Calculated properties

Mn2CoNi in P2/m, +2.4% biaxial strain in the (001) plane
functional: PBEsol
cell volume per atom: 10.5 Å^3/atom

InP
functional: WC
cell volume per atom: 25.3 Å^3/atom
measured: volume = 25.41 Å³/atom (diffraction)

EuTiO3 in Pm-3m
functional: PBEsol
cell volume per atom: 11.7 Å^3/atom
measured: volume = 11.91 Å³/atom (diffraction)

ordered CdS$_{0.25}$Se$_{0.5}$Te$_{0.25}$ in Pmm2, No. 25, uniaxially strained by +1% along [010]
functional: PBEsol
cell volume per atom: 28.8 Å^3/atom

Cd$_{3}$InScO$_{6}$ in R3m, No. 160
functional: PBEsol
cell volume per atom: 14.7 Å^3/atom

MnCoAl2 in P4/mmm
functional: MACE-MPA-0 (machine-learned potential)
cell volume per atom: 12.4 Å^3/atom

Hf$_{3}$Ge$_{2}$ in P4/mbm, No. 127, under biaxial strain of -3% in the (110) plane
functional: PBEsol
cell volume per atom: 17.7 Å^3/atom

ZrHf3O8 in P2/m
functional: PBEsol
cell volume per atom: 12.4 Å^3/atom

Zr3TaC4 in Pm-3m
functional: PBEsol
cell volume per atom: 12.2 Å^3/atom

Cd4SeTe3 in R3m, +1% biaxial strain in the (10-10) plane
functional: optB88-vdW
cell volume per atom: 35.4 Å^3/atom

YBiAl2O6 in I-42m
functional: rVV10+U
cell volume per atom: 10.8 Å^3/atom

HfGeSi in F222, No. 22
functional: PET-OMat-S (machine-learned potential)
cell volume per atom: 17.1 Å^3/atom

Ti$_{3}$VO$_{8}$ in C2/m, No. 12, under biaxial strain of +1.5% in the (100) plane
functional: MACE-MPA-0 (machine-learned potential)
cell volume per atom: 10.8 Å^3/atom

ordered Na$_{0.5}$Li$_{0.5}$NbO$_{3}$ in R3, No. 146
functional: PBE
cell volume per atom: 11.8 Å^3/atom

WMoO6 in P4mm
functional: r2SCAN
cell volume per atom: 14.1 Å^3/atom

ordered AlSb$_{0.25}$As$_{0.75}$ in Pmm2, No. 25
functional: revPBE
cell volume per atom: 25.5 Å^3/atom